How well do first-principles methods describe Sm3Ni6Ga2 (Im-3m)?

### Volume
| source | value | notes |
|---|---|---|
| DFT-PBE | 16.46 Å³/atom | calculated |
| DFT-r2SCAN | 16.16 Å³/atom | calculated |
| lab | 16.45 Å³/atom | diffraction |

### Lattice constant a
| source | value | notes |
|---|---|---|
| DFT-PBE | 8.98 Å | calculated |
| lab | 8.978 Å | diffraction |